DFT results

PBE gives ZrHfC$_2$ (space group P4/mmm) (under uniaxial strain of -4.5% in the [100] direction, other dimensions fixed) (remark: without LO-TO splitting) a highest Γ-point phonon frequency of 561 cm-1. MACE-MPA-0 (machine-learned potential) gives Sc$_4$ZnCdO$_8$ (space group F-43m) (remark: without LO-TO splitting) a highest Γ-point phonon frequency of 622 cm-1. PET-MAD-S 1.6 (machine-learned potential) predicts that a 2D sheet of SnSSe (ε$_{biax}$ = +0.8% in plane) (remark: without LO-TO splitting) has a highest Γ-point phonon frequency of 329 cm-1. In experiments on unstrained WS2 (P63/mmc), the highest zone-centre phonon is 438.3 cm⁻¹ (powder, 300 K, infrared reflectance). PBE+D3(BJ) predicts that rhombohedral WS$_2$ (+1.6% uniaxial strain parallel to [11-20]) (remark: without LO-TO splitting) has a highest Γ-point phonon frequency of 428 cm-1. Experimentally, Sb (R-3m) has a highest zone-centre phonon of 150 cm⁻¹ (at room temperature, by Raman spectroscopy, on crystalline antimony of 99.999% purity). r2SCAN predicts that rhombohedral Sb (space group R-3m) (remark: without LO-TO splitting) has a highest Γ-point phonon frequency of 160 cm-1. In the lab, unstrained Bi (rhombohedral, R-3m) shows a highest zone-centre phonon of 90 cm⁻¹ (single crystal, 300 K, Raman scattering). vdW-DF predicts that rhombohedral Bi (-0.5% equibiaxial strain in (0001)) (remark: without LO-TO splitting) has a highest Γ-point phonon frequency of 113 cm-1. As measured, LaB6 (Pm-3m) at ambient pressure has a highest zone-centre phonon of 1258 cm⁻¹ (single crystal, A1g mode, highest of the Raman-active modes, Raman scattering). MACE-MPA-0 (machine-learned potential) gives LaB6 (space group Pm-3m) (at 8 GPa) (remark: without LO-TO splitting) a highest Γ-point phonon frequency of 1311 cm-1. PBE predicts that AlGaAu (space group F-43m) (remark: without LO-TO splitting) has a highest Γ-point phonon frequency of 223 cm-1. CHGNet 0.3.0 (machine-learned potential) gives Al$_3$GaN$_4$ (space group P-43m) (remark: without LO-TO splitting) a highest Γ-point phonon frequency of 646 cm-1. r2SCAN gives a sheet of NbSe2 (+0.5% biaxial strain in its plane) (remark: without LO-TO splitting) a highest Γ-point phonon frequency of 291 cm-1. SevenNet-0 (machine-learned potential) predicts that TaWMo2P4 (space group Cm) (remark: without LO-TO splitting) has a highest Γ-point phonon frequency of 370 cm-1. In the lab, unstrained BN (hexagonal, P63/mmc) shows a highest zone-centre phonon of 1370 cm⁻¹ (Lorentz oscillator parameters from literature infrared data). optB88-vdW gives BN (space group Fmm2) (-2.4% equibiaxial strain in (010)) (remark: without LO-TO splitting) a highest Γ-point phonon frequency of 1502 cm-1. PBE+D3(BJ) gives Cu2Ga2SSe3 (space group P3m1) (remark: without LO-TO splitting) a highest Γ-point phonon frequency of 273 cm-1. PET-OMat-S (machine-learned potential) gives ZrCd2 (space group Fd-3m) (remark: without LO-TO splitting) a highest Γ-point phonon frequency of 237 cm-1. PET-MAD-S 1.6 (machine-learned potential) predicts that Hf$_3$ZrSi$_4$ (space group Pmmm) (remark: without LO-TO splitting) has a highest Γ-point phonon frequency of 341 cm-1. In the lab, LiBr (Fm-3m) shows a highest zone-centre phonon of 170 cm⁻¹ (film, far-infrared transmission). PET-OMat-S (machine-learned potential) gives NaCl-type LiBr (shear strain of +5.4% between the [001] and [110] directions) (remark: without LO-TO splitting) a highest Γ-point phonon frequency of 143 cm-1. BLYP predicts that Ga$_2$BiLaO$_6$ (space group R3) (remark: without LO-TO splitting) has a highest Γ-point phonon frequency of 603 cm-1. In experiments on unstrained PbSe (NaCl type, Fm-3m), the zone-centre TO phonon is 44 cm⁻¹ (77 K). r2SCAN gives rock-salt PbSe (space group Fm-3m) (+1.6% equibiaxial strain in (001)) (remark: without LO-TO splitting) a highest Γ-point phonon frequency of 34 cm-1. PBEsol predicts that InSc5N6 (space group P-6m2) (remark: without LO-TO splitting) has a highest Γ-point phonon frequency of 621 cm-1. PBE gives TiZr (space group Pm-3m) (constrained to the ZrRh lattice) (remark: without LO-TO splitting) a highest Γ-point phonon frequency of 230 cm-1. rVV10 gives TiS$_2$ (space group P6$_3$/mmc) (-1% uniaxial strain parallel to [0001]) (remark: without LO-TO splitting) a highest Γ-point phonon frequency of 371 cm-1. PBEsol gives CdHgSTe (space group P3m1) (+0.8% biaxial strain in the (0001) plane) (remark: without LO-TO splitting) a highest Γ-point phonon frequency of 255 cm-1. PBEsol predicts that epsilon-TiH$_2$ (-0.5% equibiaxial strain in (110)) (remark: without LO-TO splitting) has a highest Γ-point phonon frequency of 1381 cm-1. PBE gives YSc2N3 (space group P-3m1) (-2.4% biaxial strain in the (0001) plane) (remark: without LO-TO splitting) a highest Γ-point phonon frequency of 631 cm-1. PET-MAD-S 1.6 (machine-learned potential) predicts that NbZr$_2$TiN$_4$ (space group Cmmm) (remark: without LO-TO splitting) has a highest Γ-point phonon frequency of 556 cm-1. SevenNet-0 (machine-learned potential) gives GaIn$_6$N$_7$ (space group R3m) (remark: without LO-TO splitting) a highest Γ-point phonon frequency of 571 cm-1. PBEsol predicts that PtPdTe$_2$ (space group P-3m1) (remark: without LO-TO splitting) has a highest Γ-point phonon frequency of 170 cm-1. LDA gives a 2D sheet of GaInSe$_2$ (ε$_{biax}$ = +2.25% in plane) (remark: without LO-TO splitting) a highest Γ-point phonon frequency of 264 cm-1. PET-OMat-S (machine-learned potential) gives WP (space group P-6m2) (remark: without LO-TO splitting) a highest Γ-point phonon frequency of 390 cm-1. PET-MAD-S 1.6 (machine-learned potential) predicts that TeMoS$_6$ (space group P4/mmm) (remark: without LO-TO splitting) has a highest Γ-point phonon frequency of 405 cm-1. optB88-vdW predicts that PtTe2 (space group P-3m1) (remark: without LO-TO splitting) has a highest Γ-point phonon frequency of 162 cm-1. PBEsol gives Ge$_7$Si (space group Pmm2) (+1.5% equibiaxial strain in (100)) (remark: without LO-TO splitting) a highest Γ-point phonon frequency of 375 cm-1.